DFT results

## B2 TiRe
HSE06 results
remark: doubtful: it includes the strain energy of another functional's geometry
formation energy from the elements: -0.46 eV atom⁻¹

## Lu3FeSb (space group Pm-3m)
HSE06 results
mean density of states in a window of roughly ±0.2 eV centred on E_F: 0.837 states/eV per atom
shear modulus (VRH average): 20.96 GPa
E_Hill: 56.53 GPa
Poisson's ratio ν_H in the Hill approximation: 0.349
longitudinal sound speed in the polycrystalline material: 3.109 km/s
shear sound speed (polycrystalline): 1.499 km/s

## SnAuAgIn (space group P4_2/mmc)
r²SCAN results
formation energy from the elements: 0.04 eV atom⁻¹

## Hf4O (space group Pm-3m)
HSE06 results
atomic volume: 18.3 Å^3/atom

## K2NiF4-type Ca2SiO4 (space group I4/mmm), +1.6% uniaxial strain along [110]
HSE06+BSE results
refractive index n at 589 nm with electron-hole interaction: 1.964
experiment: unstrained Ca2SiO4 (β (larnite), P21/c): refractive index = 1.715 (at 589 nm)

## SrThBr6 (space group R-3), ε_biax = -2% in the (0001) plane
r²SCAN results
strain energy: 1.845 meV/atom
average in-plane stress (tensile positive): -0.416 GPa

## Zr2AlC (space group C2/m)
HSE06 results
mean density of states in a window of roughly ±0.4 eV centred on E_F: 0.280 states/eV per atom
largest normal-mode wavenumber at the simulation cell's Brillouin-zone center: 604.7 cm^-1

## BiSbSeTe2 (space group P2/m), uniaxially strained by +1.5% along [010]
rVV10 results
remark: without LO-TO splitting
highest Γ-point phonon frequency: 155 cm^-1

## wurtzite BeO, ε_biax = -1% in the (10-10) plane
Tersoff (force field) results
atomic volume: 7.3 Å^3/atom
experiment: unstrained BeO (P63mc): volume = 6.90 Å³/atom (diffraction)

## Lu3CoNi2 (space group P4/mmm)
HSE06 results
remark: doubtful
atomic volume: 18.7 Å^3/atom

## ZrSbSe (space group Immm)
HSE06 results
formation energy from the elements: -1.08 eV atom⁻¹

## GeBi4Te7 (space group P-3m1)
LDA results
atomic volume: 31.8 Å^3/atom